DFT results

r2SCAN+rVV10 predicts that FeMgBr4 (#166) has a magnetic moment of 0.0 Bohr magnetons per atom. DFT-r2SCAN predicts that Be2MgF6 (#121) has a density ρ of 1.37 g/cm³, a signed distance to the hull of all other phases (positive above) of 83 meV/atom and a cohesive energy per atom of 5.15 eV per atom. DFT-PBE gives FeTlCs2F6 (#225) a calculated VBM–CBM gap of 1.4 eV. DFT-r2SCAN predicts that Ni5Gd (#191) has a magnetic moment of 0.9 Bohr magnetons per atom. Experiment gives Ni5Gd (P6/mmm) a saturation moment per atom of 1.087 μB (polycrystal, 2 K, SQUID magnetometry up to 7 T). DFT-r2SCAN gives PdMnF5 (#2) a formation energy of -2.2 eV per atom. r2SCAN+rVV10 predicts that PbAl2S4 (Cccm) has a formation energy of -1.1 eV per atom. r2SCAN+rVV10 gives Tl2Ba3Se4 (P-3m1) a magnetic moment of 0.0 Bohr magnetons per atom. HSEsol predicts that Be5MgN4 (#160) has a volume of 7 Å³/atom. HSEsol gives Ag4SrBaSe4 (#123) a formation energy of -1.0 eV per atom. DFT-r2SCAN predicts that HgAgRb2F6 (#87) has a maximum on-site magnetic moment of 0.53 μB, a J_s of 0.00 T and a ferromagnetic stabilization energy relative to the lowest competing magnetic order of -3 meV per magnetic atom. DFT-PBE gives delta-AlO2H (#58) a volume of 7 Å³/atom. Experimentally, AlO2H (Pnma) has a volume of 7.38 Å³/atom (diffraction). HSE06+D3 predicts that NbKS2 (#194) has a formation energy of -1.5 eV per atom.